orthorhombic Nb2WSi6 (space group #21) / HSEsol / average volume per atom: 13.8 A^3/atom
ZnGa2Se2S2 (space group P-42m) / LDA / average volume per atom: 21.4 A^3/atom
rhombohedral MgCd3Pt6Si2 (space group #160) / SevenNet-0 (machine-learned potential) / average volume per atom: 16.8 A^3/atom
tetragonal YScZnIn (space group #131) / r2SCAN / average volume per atom: 22.7 A^3/atom
rhombohedral PrAlH6 (space group #166) / PBEsol / average volume per atom: 8.7 A^3/atom
trigonal neodymium oxysulfide (space group #164) / r2SCAN (remark: doubtful: the cell isn't fully relaxed) / average volume per atom: 18.3 A^3/atom; vs experimental value: volume 18.31 Å³/atom (diffraction)
monoclinic Ta3Nb5N12 (space group #6) / PBEsol / average volume per atom: 9.8 A^3/atom
tetragonal BeSiP2 (space group #122) / r2SCAN / average volume per atom: 16.7 A^3/atom